{"formula": "B1 lithium bromide", "case": "strained +1.8% in shear between [001] and [110]", "xc": "r2SCAN", "computed electronic band gap [eV]": 5.82, "lab value": "unstrained LiBr (Fm-3m): band gap = 7.6 eV"}
{"formula": "Ga₂S₂Te", "sg": "I4₁md", "xc": "LDA", "computed electronic band gap [eV]": 1.87}
{"formula": "SnSb₂O₆", "sg": "R3", "case": "R3 chemical order, 45% hetero-pairs", "xc": "PBEsol", "computed electronic band gap [eV]": 1.07}
{"formula": "Cu2InGaO4", "sg": "P-3m1", "xc": "GW (G0W0@PBE)", "computed electronic band gap [eV]": 1.48}
{"formula": "Sc₂InGaO₆", "sg": "P3̄m1", "case": "biaxial ε∥ = +1%, (0001) plane", "xc": "PBEsol", "computed electronic band gap [eV]": 1.97}
{"formula": "SnSi₃Ge₄", "sg": "P4̄m2", "case": "uniaxially strained by -1.6% along [001]", "xc": "HSE06@PBE", "remark": "doubtful: the step to a band edge, which was taken from another method's bands, may not hold here", "computed electronic band gap [eV]": 0.71}
{"formula": "cubic ETO", "xc": "SCAN", "computed electronic band gap [eV]": 0.00}
{"formula": "Cs₃Rb", "sg": "Fm3̄m", "case": "biaxial ε∥ = +1%, (111) plane", "xc": "PBEsol", "computed electronic band gap [eV]": 0.00}
{"formula": "ZnCd3Te4", "sg": "P-43m", "case": "-2.4% uniaxial strain along [110]", "xc": "HSE03", "computed electronic band gap [eV]": 1.63}
{"formula": "BN (boron nitride)", "sg": "P6₃/mmc", "xc": "r²SCAN+rVV10", "computed electronic band gap [eV]": 4.12, "lab value": "band gap = 5.8 eV (hexagonal (h-BN), reflection)"}
{"formula": "LaLuTaNbO₈", "sg": "P2", "xc": "PBE0@PBE", "computed electronic band gap [eV]": 6.23}
{"formula": "V₂O₅ (vanadium(V) oxide)", "sg": "P1̄", "xc": "PBE+D3(BJ)", "computed electronic band gap [eV]": 1.93, "lab value": "V2O5 (Pmmn): band gap = 2.23 eV"}
{"formula": "Ge₃Sn", "sg": "P4̄m2", "xc": "PBEsol", "computed electronic band gap [eV]": 0.00}
{"formula": "Zn2SSe", "sg": "P63mc", "xc": "RPBE", "computed electronic band gap [eV]": 1.75}
{"formula": "Cs₂SnBr₃I₃", "sg": "Fmm2", "xc": "PBE", "computed electronic band gap [eV]": 0.58, "lab value": "Cs2SnBr3I3 (cubic, Fm-3m): band gap = 1.43 eV"}
{"formula": "GaSBr", "case": "sheet, +1% biaxial strain in its plane", "xc": "PBEsol", "computed electronic band gap [eV]": 1.54}
{"formula": "ZnSO₄ (zinc sulphate)", "sg": "F4̄3m", "case": "P = 4.5 GPa", "xc": "PBEsol+D3", "computed electronic band gap [eV]": 5.01}
{"formula": "MgCaCl2Br2", "sg": "Cm", "xc": "HSE06@PBE", "computed electronic band gap [eV]": 5.78}
{"formula": "YScGa₂N₄", "sg": "R3̄m", "case": "in the YScIn₂N₄ lattice", "xc": "PBEsol", "computed electronic band gap [eV]": 0.65}
{"formula": "Sr₂SnO₄ (strontium orthostannate)", "sg": "I4/mmm", "case": "in the Sr₂TiO₄ lattice", "xc": "r²SCANh", "computed electronic band gap [eV]": 5.44, "lab value": "unstrained Sr2SnO4 (Cmce): optical gap = 4.6 eV (roughly, at an unstated temperature, by optical absorption)"}
{"formula": "GeScSb₃S₇", "sg": "P3m1", "case": "uniaxially strained by -1% along [0001]", "xc": "HSE06", "computed electronic band gap [eV]": 0.98}
{"formula": "HfZr₂TiO₈", "sg": "C222", "case": "biaxial ε∥ = -1%, (001) plane", "xc": "GW (G0W0@PBE)", "computed electronic band gap [eV]": 4.77}
{"formula": "RuPtO₄", "sg": "Cmmm", "case": "uniaxially strained by +1.5% along [010]", "xc": "PBEsol", "computed electronic band gap [eV]": 0.00}
{"formula": "ZrSiO4", "sg": "P2", "xc": "PBEsol", "computed electronic band gap [eV]": 4.73, "lab value": "ZrSiO4 (amorphous): band gap = 6.0 eV"}
{"formula": "rutile stannic oxide", "sg": "P4₂/mnm", "case": "+3% strain along the [001] axis, no transverse cell relaxation", "xc": "PBE", "computed electronic band gap [eV]": 0.55, "lab value": "SnO2 (P42/mnm): band gap = 3.7 eV (n-type)"}
{"formula": "Zn₃S₂Se", "sg": "C222", "xc": "PBE", "computed electronic band gap [eV]": 1.00}
{"formula": "MgCu2-type ScAl₂", "case": "P = 2.5 GPa", "xc": "PBEsol", "computed electronic band gap [eV]": 0.00, "lab value": "ScAl2 (C15 (Cu2Mg type), Fd-3m) at ambient pressure: band gap = 0 eV (a metal, no gap)"}
{"formula": "AgCuS (silver copper sulfide)", "sg": "Cmcm", "xc": "HSE06", "remark": "doubtful: the step to a band edge, which was taken from another method's bands, may not hold here", "computed electronic band gap [eV]": 0.98, "lab value": "AgCuS (room-temperature orthorhombic (beta), Cmc21): band gap = 1.25 eV (powder, 300 K, diffuse reflectance)"}
{"formula": "B1 lead(II) telluride", "case": "uniaxially strained by -1% along [001]", "xc": "GW (G0W0@PBE)", "computed electronic band gap [eV]": 1.14, "lab value": "unstrained PbTe (Fm-3m): band gap = 0.31 eV (direct)"}
{"formula": "WHfSe4", "case": "sheet", "xc": "rSCAN", "computed electronic band gap [eV]": 0.00}
{"formula": "HfZrS₂Se₂", "sg": "P3̄m1", "xc": "HSE06@PBE", "computed electronic band gap [eV]": 0.97}
{"formula": "In₂ScSbSe₂Te₄", "case": "two-dimensional crystal", "xc": "HSE06", "computed electronic band gap [eV]": 0.64}